When PbTiO3 (P4mm) is measured, the bulk modulus is 81.56 GPa. When cubic perovskite lead titanate is calculated with optB88-vdW, the incompressibility is 184 GPa.
We ran PET-OMat-S (machine-learned potential) on Nb5Ti [#10] and found that its incompressibility is 156 GPa.
In experiments on EuTe (Fm-3m), the bulk modulus is 40 GPa. We ran PBEsol on EuTe [Fm-3m] and found that its incompressibility is 40 GPa.
In experiments on GaSb (zincblende, F-43m), the bulk modulus is 56.3 GPa. We ran PBEsol on 2H-gallium antimonide and found that its incompressibility is 46 GPa.
When L12 Zn3Mn [#221] (lattice parameters set to VZn3 values) is calculated with PBE (remark: doubtful), the incompressibility is 88 GPa.
We ran PET-OMAD-S (machine-learned potential) on TiTaN2 [#174] and found that its incompressibility is 270 GPa.
We ran MACE-MPA-0 (machine-learned potential) on Pt2Ni2GeSi3 [Pm] and found that its incompressibility is 157 GPa.
We ran PET-OMat-S (machine-learned potential) on ordered Sc0.625Al0.375N [#12] and found that its incompressibility is 208 GPa.
When Au (Fm-3m) is measured, the bulk modulus is 173 GPa. We ran r2SCAN on face-centered cubic gold and found that its incompressibility is 156 GPa.
Experimentally, Ta (Im-3m) has a bulk modulus of 200 GPa. When bcc tantalum is calculated with PBEsol, the incompressibility is 206 GPa.
We ran PET-OMAD-S (machine-learned potential) on WZrGe [#46] and found that its incompressibility is 178 GPa.
When MoNbSe3S [#156] is calculated with rev-vdW-DF2, the incompressibility is 50 GPa.
In experiments on CuI (F-43m), the bulk modulus is 35.5 GPa. When γ-copper(I) iodide is calculated with PBE+D3, the incompressibility is 46 GPa.
When AlPtW6 [#115] is calculated with EAM (force field), the incompressibility is 284 GPa.
As measured, LaP (Fm-3m) has a bulk modulus of 67 GPa. We ran PBE on rock-salt LaP [Fm-3m] and found that its incompressibility is 73 GPa.
In experiments on HgSe (F-43m), the bulk modulus is 50 GPa. We ran LDA on cinnabar-type mercury selenide and found that its incompressibility is 44 GPa.